First-principles data

Calculations on InGaSSe in #160 (+0.8% biaxial strain parallel to (0001)) with HSE06+D3 yield a calculated E_g of 1.4 eV.
With DFT (LDA), we obtain for PtAg₃Au₃In₅ in #156 a calculated E_g of 0.0 eV.
Calculations on LaCoNb₂O₇Br in #123 with AM05 yield a calculated E_g of 0.0 eV.
Calculations on Nb₇Ni₆ in #166 (+1% uniaxial deformation along [11̄00]) with DFT (r2SCAN) yield a calculated E_g of 0.0 eV.
Calculations on AlTe in Fm-3m with DFT-PBEsol yield a calculated E_g of 0.0 eV.
Calculations on Ag₃Zn₆Ga₂BO₁₂ in #23 (+2.25% biaxial (010) strain at constant perpendicular cell length) with hybrid DFT (HSE06) yield a calculated E_g of 1.6 eV.
Calculations on SnZnHf₂O₆ in #146 with hybrid DFT (HSE06) yield a calculated E_g of 3.9 eV.
Calculations on NiAg₂Mn₂O₆ in #146 (pressurized to 4 GPa) with evGW@r²SCAN yield a calculated E_g of 3.5 eV.
Calculations on Ba₂Cu₂BiAs in #187 (pressurized to 1 GPa) with DFT-PBEsol yield a calculated E_g of 0.0 eV.
With hybrid DFT (HSE06), we obtain for MgNiPt₃S₅O₃ in #8 a calculated E_g of 0.0 eV.
With HSEsol, we obtain for Ir₂NiCu₂Al₅ in #8 a calculated E_g of 0.0 eV.
Calculations on HfZrCuNiSn₄ in #25 (at the lattice parameters of HfZrCuAgSn₄) with DFT-PBEsol yield a calculated E_g of 0.0 eV.
With DFT (r2SCAN), we obtain for SrPd₅Ga₂ in #71 (+2.4% biaxial strain parallel to (100)) a calculated E_g of 0.0 eV.
With M05, we obtain for K₂NaLaF₆ in #87 (+1.5% biaxial (001) strain at constant perpendicular cell length) a calculated E_g of 9.0 eV.
Calculations on Ag₂HgGeSOTe₂ in #1 (+1% biaxial (001) strain at constant perpendicular cell length) with hybrid DFT (HSE06) yield a calculated E_g of 0.3 eV.
With B3LYP, we obtain for MgZn₃Se₂Te₂ in #156 a calculated E_g of 2.0 eV.
With DFT-PBEsol, we obtain for a two-dimensional (2D) nanosheet of In₂Si₂P₃Br₃ a calculated E_g of 1.6 eV.
Calculations on KBaP in #216 with AK13 yield a calculated E_g of 3.3 eV.
With hybrid DFT (HSE06), we obtain for UPSe in #129 (uniaxially strained by +2.4% along [001], zero transverse strain) a calculated E_g of 0.0 eV.
Calculations on Ti₃Pt₅ in #10 with hybrid DFT (HSE06) yield a calculated E_g of 0.0 eV.
When Cu2CdSnS4 (I-42m) is measured, the band gap is 1.45 eV. With MS0, we obtain for stannite Cu₂CdSnS₄ a calculated E_g of 0.2 eV.
Calculations on K₄NiPdSe₄ in #12 (at the lattice parameters of K₄NiPdTe₄) with hybrid DFT (HSE06) yield a calculated E_g of 1.3 eV.
Calculations on Ni₃S₄ in #166 with vdW-DF2 yield a calculated E_g of 0.0 eV.
Calculations on MoPd7Pt in Imm2 with DFT (r2SCAN) yield a calculated E_g of 0.0 eV.
Calculations on BeCu₂GeS₄ in #82 with SOGGA yield a calculated E_g of 1.0 eV.
With DFT (r2SCAN), we obtain for Ga₆AlBN₄As₄ in #1 a calculated E_g of 0.0 eV.
Calculations on BaRu₂GeP in #107 with hybrid DFT (HSE06) yield a calculated E_g of 0.0 eV.
With GLLB-SC, we obtain for Ca₂CdPSb in #36 (-0.5% uniaxial deformation along [100]) a calculated E_g of 1.5 eV.
With hybrid DFT (HSE06), we obtain for CuGaSi₂O₆ in #146 a calculated E_g of 2.4 eV.
Measurements on C10H8 (P21/c) find a band gap of 5.0 eV (lower end of the quoted range of measured gaps). With PBEsol+D3(BJ), we obtain for naphthalene (C₁₀H₈) a calculated E_g of 3.0 eV.
Calculations on Cu2HgSnS3Te in Cm with hybrid DFT (HSE06) (remark: doubtful) yield a calculated E_g of 0.5 eV.
Experimentally, unstrained InSb (ZnS type, F-43m) has a band gap of 0.17 eV (298 K). With DFT-PBEsol, we obtain for InSb in #53 (+1.5% uniaxial deformation along [001]) a calculated E_g of 0.0 eV.